Calculated properties

Within r²SCAN, Cu2SnSiP4 in I-4 is found to have a heat of formation of -0.11 eV/atom.
Within OFR2, Heusler AlCo2Zr (keeping the ZrCo2Ga lattice) is found to have a total magnetic moment per atom of 0.25 Bohr magnetons per atom. In the lab, unstrained AlCo2Zr (Fm-3m) shows a saturation moment per atom of 0.1975 μB.
Within r²SCAN, CuYC in P4_2/mmc is found to have a ρ_calc of 5.763 g/cm3, an average nearest-neighbor distance of 2.089 Å, a unit cell dimension a of 3.745 Å, a c-axis lattice parameter of 6.760 Å and an average Cu-site bond length (2 nearest neighbors) of 1.872 Å.
Within r²SCAN, Ta3Zr2Fe2 in C2/m (-2.4% biaxial strain in the (001) plane) is found to have a longest Zr–X distance (X = first-shell neighbor) of 2.572 Å and an out-of-plane strain ε⊥ for the (001) orientation of 2.891 %.
K4ThSe4 in C2/m was studied in r²SCAN (remark: doubtful), where its direction-averaged hole mass mh (harmonic mean) equals 1.547 m_0.
YHBrI in P-3m1 was studied in evGW0@r2SCAN, where its theoretical smallest direct gap equals 5.186 eV.
Al2CrNb3B2 in P3m1 was studied in HSE06, where its theoretical Eg equals 0.00 eV.
Within HSE06, PbSnBe2As4 in I-4 (external pressure of 2 GPa) is found to have a relative change in volume ΔV/V0 of -2.817 %.
Cu2Ni in Cmmm was studied in r²SCAN, where its heat of formation equals 0.04 eV/atom.
Within r²SCAN, Ti2VNi3 in R-3m (+1% uniaxial strain along [1-100]) is found to have a N(E) within ~0.2 eV of EF of 1.278 states/eV per atom, a strain energy Es of 0.945 meV/atom and a uniaxial stress (+ tensile, − compressive) of 2.317 GPa.
Within rev-vdW-DF2, InSiTe3 in P-31m (applied [11-20]–[1-100] shear of +1.5%) is found to have an E_onset (α = 10 μm⁻¹) of 1.177 eV, a R(589 nm) of 42.02 %, a refractive index n (λ = 589 nm) of 3.755, a k at 589 nm of 1.815, a refractive index n (λ = 193 nm) of 0.962 and a k at 193 nm of 2.315.
scheelite-type YVO4 in I41/a (+1.2% biaxial strain in the (100) plane) was studied in RS-DDH, where its theoretical Eg equals 4.81 eV. Experiment gives unstrained YVO4 (I41/amd) a band gap of 3.7 eV (host lattice of activated phosphor).
Within HISS, InRuF6 in R-3m (remark: not the ground state) is found to have a total magnetic moment per atom of 0.38 Bohr magnetons per atom.
Within rVV10, C18H12N4 in P-1 ((001) plane strained biaxially by -1.5%) (remark: doubtful) is found to have a direction-averaged hole mass mh (harmonic mean) of 0.694 m_0.
Within r²SCAN, BeMnS2 in I-42d (at 1.5 GPa) is found to have a theoretical smallest direct gap of 2.822 eV.
Mo3S4Se2 in Cm was studied in LDA (remark: doubtful: it includes the strain energy of another functional's geometry), where its heat of formation equals -0.98 eV/atom.